Simulation summary

Within rev-vdW-DF2, Pb2BiTaO6 in Pmm2 is found to have a mean electron effective mass of 0.54 electron masses. Within DFT-r2SCAN, ZnS in P63mc (-1.6% biaxial strain in the (0001) plane) is found to have a volume of 19.1 Å³ per atom. Experiment gives unstrained ZnS (16-layer polytype, P63mc) a volume of 19.78 Å³/atom (diffraction). ordered AlP0.25Sb0.75 in #115 was studied in DFT-PBEsol, where its lattice constant a equals 4.239 Å, its lattice constant c equals 11.96 Å, its density equals 3.897 g/cm³, its mean distance to the nearest neighbour equals 2.572 Å, its shortest distance from P to its first shell of neighbours equals 2.455 Å and its longest distance from P to its first shell of neighbours equals 2.455 Å. Within DFT-PBEsol, YLaF6 in #10 is found to have a calculated smallest direct gap of 6.565 eV. 1T-platinum(IV) sulfide (keeping the PtSe2 lattice) was studied in optB88-vdW, where its shear modulus (Hill average) equals 22.00 GPa, its Young's modulus (Hill average) equals 47.97 GPa, its elastic constant C11 equals 136.3 GPa, its elastic constant C12 equals 16.77 GPa and its elastic constant C13 equals 1.69 GPa. Within PBEsol+D3, RbMg2AsSe in I-4m2 (-1.5% biaxial strain in the (001) plane) is found to have a lowest optical phonon at the zone centre (negative if imaginary) of 46.98 cm⁻¹. Within MACE-MPA-0 (machine-learned potential), hafnium germanate in #31 is found to have a shear modulus (Hill average) of 29.12 GPa, a Young's modulus (Hill average) of 80.80 GPa, a Poisson's ratio (Hill average) of 0.387, a longitudinal speed of sound in a polycrystal of 5.757 km/s, a transverse speed of sound in a polycrystal of 2.469 km/s and an elastic Debye temperature of 315.5 K. L12 PtFe3 in #221 was studied in DFT-PBE, where its volume equals 13.0 Å³ per atom. When it is measured, the volume is 12.97 Å³/atom (diffraction). ZrTaC in #156 was studied in DFT-PBE, where its formation energy equals -0.60 eV per atom. TiGe2O6 in #5 (biaxially strained by -3% in the (010) plane) was studied in SevenNet-l3i5 (machine-learned potential), where its volume equals 15.6 Å³ per atom. rhombohedral antimony in #166 was studied in revPBE (remark: doubtful), where its density of states within about 0.2 eV of the Fermi level equals 0.062 states/eV per atom. Within DFT-PBE, Ge7C in P-43m is found to have a formation energy of 0.31 eV per atom. Within DFT-PBEsol, ScKO2 in #166 (+1.5% uniaxial strain parallel to [1-100]) is found to have a calculated smallest direct gap of 4.029 eV. Within DFT-PBEsol, CdNiMn2Sb2 in #160 is found to have a volume of 20.0 Å³ per atom. delafossite copper indium oxide in #166 was studied in revPBE, where its volume equals 14.5 Å³ per atom. Measurements on it find a volume of 13.60 Å³/atom (diffraction). Within PBE+D3(BJ), ZrSe2 in P-3m1 is found to have a volume of 24.3 Å³ per atom. Within DFT-PBE, Ni3VN in #221 is found to have a volume of 10.9 Å³ per atom. Within DFT-r2SCAN, MnVAsSb in P3m1 (at 6 GPa) is found to have a net magnetic moment of 1.05 μB per atom. Within HSE06@PBE, SiGeP2O in P21 (+1.5% biaxial strain in the (010) plane, other dimensions held) is found to have a calculated band gap of 2.10 eV. Within SCAN, orthorhombic-I hafnia is found to have a calculated smallest direct gap of 4.454 eV. In experiments on HfO2 (phase not stated), the smallest direct gap is 5.9 eV. Within PET-OMAD-S (machine-learned potential), Zr2Hf2CN3 in #44 (biaxially strained by -1% in the (010) plane) is found to have a volume of 11.6 Å³ per atom. Within rev-vdW-DF2, SrAg2ZrSn2 in R3m (+1.6% biaxial strain in the (0001) plane) is found to have a volume of 25.9 Å³ per atom. Within GW (G0W0 from PBE), tetragonal perovskite BTO (-1% uniaxial strain parallel to [100]) is found to have a calculated band gap of 3.40 eV. In experiments on BaTiO3 (P4mm), the band gap is 3.3 eV (n-type). Within DFT-PBEsol, ytterbium titanate in #227 is found to have a lowest optical phonon at the zone centre (negative if imaginary) of 10.00 cm⁻¹, a mean electronic relative permittivity of 6.014, a long-wavelength refractive index (mean over directions) of 2.452 and a birefringence (extraordinary less ordinary index) of 0.000. Within DFT-PBE, ordered Sn0.2Si0.3Ge0.5 in #8 (remark: doubtful: the gap is so narrow that the bands may be crossed or inverted) is found to have a calculated smallest direct gap of 0.239 eV. Within DFT-PBE, WVZr in #74 (biaxially strained by +2.4% in the (010) plane) is found to have a density of states within about 0.2 eV of the Fermi level of 1.273 states/eV per atom, an energy relative to the unstrained cell of 14.27 meV/atom and a mean in-plane stress, positive in tension of 5.035 GPa. Tl2MgC2 in #164 was studied in PET-OMat-S (machine-learned potential), where its volume equals 17.3 Å³ per atom. Within DFT-PBE, Zn2MgO3 in #156 is found to have a hole mass (harmonic mean over directions) of 0.815 m_e. Within DFT-PBEsol, Ca2Ag3Ga3 in Pm (+3% biaxial strain in the (010) plane, other dimensions held) is found to have a density of states within about 0.2 eV of the Fermi level of 0.493 states/eV per atom. Within r²SCAN+D4, RbK5S6 in #38 (-4.5% (100) biaxial strain, out-of-plane dimension fixed) is found to have a calculated band gap of 1.76 eV. Bi in Im-3m was studied in SevenNet-0 (machine-learned potential), where its elastic constant C11 equals 50.77 GPa, its elastic constant C12 equals 52.46 GPa and its elastic constant C44 equals 9.82 GPa. Within SevenNet-0 (machine-learned potential), InGa2AlSe6 in Cm (remark: doubtful: it relaxed to a cell whose proportions differ from the given one's by over 8%) is found to have a bulk modulus of 13 GPa.